First-principles data

Calculations on Ca4SbBr5 (space group #12) with PBEsol (remark: doubtful) yield a low-frequency dielectric constant of 8.3.
Calculations on RuTaLiSi (space group #216) with SG4 yield an electron band mass of 0.35 m0.
Calculations on Sc6In2N (space group Fm-3m) with LDA yield a DOS near EF (about ±0.2 eV) of 0.933 states/eV per atom.
With r²SCAN, we obtain for Al3InN2P2 (space group #156) (remark: doubtful: the gap is so narrow that the bands may be crossed or inverted) a calculated E_gap of 0.02 eV.
With HSE06, we obtain for IrMo3Ta4 (space group #47) an incompressibility of 261 GPa.
With PET-OMAD-S (machine-learned potential), we obtain for platinum (Pt) (space group #166) an atomic volume of 15.1 Å^3/atom. Experimentally, Pt (Fm-3m) has a volume of 15.08 Å³/atom (diffraction).
With r²SCAN, we obtain for Zn2Li9 (space group #12) an atomic volume of 17.4 Å^3/atom.
With rev-vdW-DF2, we obtain for ZnSe (space group P-3m1) a Hill-averaged shear modulus GH of 13.58 GPa, a Young's modulus (Voigt–Reuss–Hill average) of 35.24 GPa, a C11 of 86.50 GPa, a C12 of 31.68 GPa and a C13 of 9.97 GPa. Experimentally, ZnSe (F-43m) has a shear modulus of 29.1 GPa. Experimentally, ZnSe (cubic, F-43m) has a Young's modulus of 67.2 GPa.
Calculations on Fe2RuBa3Se9 (space group #164) with HSE06 yield a calculated E_gap of 0.00 eV.
Calculations on Al3Ru4Nb (space group #123) with HSE06 (remark: without LO-TO splitting) yield a maximum zone-center phonon frequency (no LO-TO splitting) of 378 cm⁻¹.
Calculations on half-Heusler NiMnSb (space group F-43m) (+0.75% biaxial strain in the (001) plane) with LDA yield a magnetization M of 1.33 Bohr magnetons per atom. When unstrained NiMnSb (C1b, F-43m) is measured, the saturation moment per atom is 1.34 μB.
Calculations on Sn3S2Te4 (space group #156) with HSE06 yield a DOS near EF (about ±0.2 eV) of 0.122 states/eV per atom.
With OFR2, we obtain for VPt4S6Se4 (space group P3m1) a magnetization M of 0.08 Bohr magnetons per atom.
Calculations on VTe3 (space group #63) (at p = 2 GPa) with r2SCAN+D3(BJ) yield a calculated E_gap of 0.00 eV.
With MN15-L, we obtain for PtCo4Mn3 (space group #115) ([100]–[001] shear strain: +4.5%) (remark: doubtful) a magnetization M of 0.34 Bohr magnetons per atom.
With PBEsol, we obtain for AgKCl3 (space group #167) (-0.8% (0001) biaxial strain) a DOS near EF (about ±0.2 eV) of 0.250 states/eV per atom, an E(ε) − E(0) of 0.524 meV atom⁻¹ and an average in-plane normal stress (+ tensile, − compressive) of -0.396 GPa.
With PBEsol, we obtain for InRh6Ir (space group #123) (+1.5% [001] uniaxial strain) an optical reflectance for 589 nm light of 76.90 %, a real refractive index (589 nm) of 2.421, an extinction coefficient at 589 nm of 5.497, a real refractive index (193 nm) of 0.967 and an extinction coefficient at 193 nm of 1.878.
Calculations on cobalt digermanide (CoGe2) (space group #64) (+1% [100] uniaxial strain) with r²SCAN yield an atomic volume of 14.2 Å^3/atom.
With OFR2, we obtain for Zn3HgCsAs3 (space group #25) an optical reflectance for 589 nm light of 44.49 %, a real refractive index (589 nm) of 4.329, an extinction coefficient at 589 nm of 1.671, a real refractive index (193 nm) of 0.913 and an extinction coefficient at 193 nm of 1.953.
Calculations on HfTiFe3As2 (space group R3m) with PBEsol yield a strong optical absorption onset E_onset at 10 μm⁻¹ of 1.019 eV, an optical reflectance for 589 nm light of 53.38 % and a real refractive index (193 nm) of 2.025.
Calculations on V2NbGe2Si4 (space group #42) with PBEsol yield an enthalpy of formation of -0.41 eV/atom.
Calculations on B2Al4Sb3As3 (space group #156) with PBEsol yield an atomic volume of 22.2 Å^3/atom.
Calculations on Pd2Ti2ZrHf (space group #99) with PBEsol yield an atomic volume of 17.3 Å^3/atom.
Calculations on Ru5ZrSi4 (space group #123) ([001]–[100] shear strain: +2.25%) with HSE06 yield a calculated E_gap of 0.00 eV.